Q: What does r2SCAN+rVV10 give for Cs3 S4 Se1 in P1̄?
A: The atomic volume is 36 Å^3/atom.

Q: What does r²SCAN give for Ba1 F1 Mg1 O4 P1 in P2₁/c?
A: The atomic volume is 15 Å^3/atom.

Q: What does r²SCAN give for Rb₂PdS (rubidium palladium sulfide) in Cmcm?
A: The atomic volume is 28 Å^3/atom.

Task: estimate the HSEsol result for In1 Mg8 Se3 Te6 in P1.
Answer: atomic volume 31 Å^3/atom

Q: What does r²SCAN give for C1 N3 Ti5 in R3̄m?
A: The atomic volume is 11 Å^3/atom.

Task: estimate the r²SCAN result for ZnBeTe₂ (zinc beryllium telluride) in Pna2₁.
Answer: atomic volume 25 Å^3/atom

Q: What does rev-vdW-DF2 give for Mo1 S1 Se1 in P3̄m1?
A: The atomic volume is 19 Å^3/atom.

Task: estimate the r2SCAN+rVV10 result for wurtzite BeO.
Answer: atomic volume 7 Å^3/atom
Experimentally, BeO (P63mc) has a volume of 6.90 Å³/atom (diffraction).